Simulation summary

Compound & Space group & Case & measured & Functional & Remark & Result \\
\hline
NbCoAl & Amm2 & uniaxially strained by +1% along [010], zero transverse strain & - & PET-OMat-S (machine-learned potential) & - & energy relative to the unstrained structure 1.239 meV atom⁻¹; uniaxial stress σ (positive in tension) 2.823 GPa \\
graphite (C) & P6$_{3}$/mmc & - & - & DFT-LDA & - & frequency of the lowest Γ-point optical mode (negative values denote imaginary frequencies) 45.06 cm⁻¹ \\
AlV2O4 & Fd-3m & started as Imma & - & r2SCAN+rVV10 & not the ground state; doubtful: the cell's symmetry or starting geometry may have kept it from a lower structure & largest atomic spin magnetic moment 2.243 Bohr magnetons; ΔE (vs. Fd$\bar{3}$m phase) -0.02 meV atom⁻¹ \\
Cs2AuPI6 & P4/mmm & - & - & optB86b-vdW & doubtful: the k-mesh, or the interpolation on it, may be too coarse & DOS near E$_{F}$ (about ±0.2 eV) 0.165 states/eV per atom \\
WTiLi$_2$F$_{12}$ & R-3m, #166 & - & - & DFT-LDA & - & computed minimum direct band gap 2.485 eV \\
RbK5Cl6 & C2/m & - & - & r2SCAN meta-GGA & - & computed energy band gap 5.80 eV \\
cubic ReO$_{3}$ & - & optimized from Pm-3m input geometry & formation enthalpy = -588.9 kJ/mol (298 K, Barin thermochemical tables) & DFT-LDA & - & enthalpy of formation -1.94 eV/atom \\
PdTe$_{2}$ & P$\bar{3}$m1 & under an applied pressure of 6 GPa & - & GGA-PBEsol & doubtful & average Fermi velocity 6.845 10⁵ m/s \\
CoPd$_{3}$GeSi$_{3}$ & Pm & +2% biaxial strain parallel to (001) & - & GGA-PBEsol & - & cell parameter a 5.609 Å; unit-cell edge length b 3.431 Å; length of lattice vector c 5.952 Å; volumetric mass density 7.756 g/cm3; nearest-neighbor distance averaged over all atoms 2.374 Å; shortest Ge–neighbor distance in the first coordination shell 2.389 Å \\
Pb$_{3}$CdSeTe$_{3}$ & Amm2 & - & - & GGA-PBEsol & - & enthalpy of formation -0.36 eV/atom \\
SnSi$_{5}$ & P3m1 & -1% biaxial strain parallel to (0001) & - & DFT-LDA & - & energy relative to the unstrained structure 2.510 meV atom⁻¹; ⟨σ$_{∥}$⟩ (tension positive) -1.874 GPa \\
GeSb$_{2}$Se$_{2}$Te$_{2}$ & Imm2 & under an applied pressure of 0.5 GPa & - & r2SCAN meta-GGA & - & cell parameter a 5.780 Å; unit-cell edge length b 6.008 Å; length of lattice vector c 11.98 Å; volumetric mass density 5.823 g/cm3; nearest-neighbor distance averaged over all atoms 2.688 Å; shortest Se–neighbor distance in the first coordination shell 2.418 Å \\
Ge$_{5}$Si & P$\bar{3}$m1 & -3% biaxial strain parallel to (0001) & - & DFT-LDA & without LO-TO splitting & ω$_{max}$(Γ) 413 cm⁻¹ \\
NaLaSn$_{2}$O$_{6}$ & Fm$\bar{3}$m & - & - & GGA-PBE & doubtful & volume per atom 13.5 Å3/atom \\
MgCdAl$_{4}$O$_{8}$ & F$\bar{4}$3m & - & - & SevenNet-l3i5 (machine-learned potential) & - & frequency of the lowest Γ-point optical mode (negative values denote imaginary frequencies) 156.7 cm⁻¹ \\
SnGeSi$_{2}$O$_{8}$ & Imm2 & - & - & GGA-PBEsol & - & hole eff. mass (directional harmonic avg.) 1.321 m0 \\